According to DFT-PBEsol, Sn$_4$PbHgSe$_6$ (space group C2/m, #12) has a volume of 26.1 Å³/atom.

Experimentally, SrO2 (I4/mmm) has a volume of 13.76 Å³/atom (diffraction). According to SevenNet-0 (machine-learned potential), strontium dioxide (SrO$_2$) (space group Immm, #71) has a volume of 15.5 Å³/atom.

Experimentally, NbRh (P4/mmm) has a volume of 15.38 Å³/atom (diffraction). According to DFT-r2SCAN, NbRh (space group P21/m) has a volume of 15.8 Å³/atom.

At the r²SCAN+rVV10 level, TaRhNi4 (space group F-43m) shows a volume of 11.8 Å³/atom.

At the OFR2 level, NbCrMo (space group Imma, #74) shows a volume of 15.2 Å³/atom.

According to DFT-r2SCAN, W$_3$P$_2$N (space group R32, #155) has a volume of 13.1 Å³/atom.

At the DFT-PBEsol level, Y$_6$GeTe$_3$Se$_2$ (space group C2/m, #12) shows a volume of 25.9 Å³/atom.

At the DFT-HSE06 level, Ba2Mn2CoNiP4 (space group C222) shows a volume of 17.7 Å³/atom.